Calculated properties

K2CuVS4 (Fddd) / DFT-r2SCAN / compression modulus 23 GPa
LiBe2BO4 (Pnma) / DFT-r2SCAN / compression modulus 199 GPa
NaCr4Tc(CO)20(C2HNF2)3(CN)F2 (P1) / r2SCAN+rVV10 / compression modulus 11 GPa
Mg2NiIr5B2 (P4/mbm) / DFT-r2SCAN / compression modulus 243 GPa
Cs2MgO2 (Ibam) / DFT-r2SCAN / compression modulus 28 GPa
Ba3ZnO (Pnma) / DFT-r2SCAN / compression modulus 31 GPa
HfSnO4 (P2/c) / DFT-r2SCAN / compression modulus 198 GPa
Sr5Ir2O9 (P321) / DFT-r2SCAN / compression modulus 99 GPa
Ba3Ni17Ga10 (R-3m) / DFT-r2SCAN / compression modulus 101 GPa
thortveitite-type In2Ge2O7 / DFT-r2SCAN / compression modulus 150 GPa
Mo4Cr4Tc4Si23 (P1) / DFT-r2SCAN / compression modulus 219 GPa
Lu5MgAl5SiO18 (P-1) / DFT-r2SCAN / compression modulus 221 GPa
BaTeS3 (Pnma) / DFT-r2SCAN / compression modulus 28 GPa
BiAl(AsO3)(BO3) (P1) / DFT-r2SCAN / compression modulus 29 GPa
Be2V2O7 (P-1) / r2SCAN+rVV10 / compression modulus 126 GPa
RbYSiS4 (P21) / DFT-r2SCAN / compression modulus 27 GPa
TaNbO5 (Pnma) / DFT-r2SCAN / compression modulus 114 GPa
In2SiSe4 (I222) / r2SCAN+rVV10 / compression modulus 22 GPa
SrBiSbO6 (P312) / DFT-r2SCAN / compression modulus 92 GPa
Cu3SbS3 (P2_13) / r2SCAN+rVV10 / compression modulus 53 GPa
wurtzite ZnTe (P63mc) / r2SCAN+rVV10 / compression modulus 52 GPa [experimental value: ZnTe (F-43m): bulk modulus = 51 GPa]
Hf2CuSi2PSe (P4/nmm) / r2SCAN+rVV10 / compression modulus 112 GPa
FeCo2Si3 (Pnma) / DFT-r2SCAN / compression modulus 181 GPa
Gd2CrSiO8 (I-4m2) / DFT-r2SCAN / compression modulus 137 GPa
ordered Hg0.8Cd0.2S (P3m1) / r2SCAN+rVV10 / compression modulus 62 GPa
TiTa2O6 (P4_2/mnm) / DFT-r2SCAN / compression modulus 211 GPa
KLiTlMgSbSe4 (R3m) / r2SCAN+rVV10 / compression modulus 39 GPa
ZnPtO3 (R-3) / DFT-r2SCAN / compression modulus 182 GPa
BiInSn6Te8 (Pm) / DFT-r2SCAN / compression modulus 26 GPa
Ti5Ge4 (Pnma) / DFT-PBEsol / compression modulus 142 GPa
TiTe (P6_3/mmc) / DFT-r2SCAN / compression modulus 59 GPa
Ba6Ti3Te2O18 (Imm2) / DFT-r2SCAN / compression modulus 83 GPa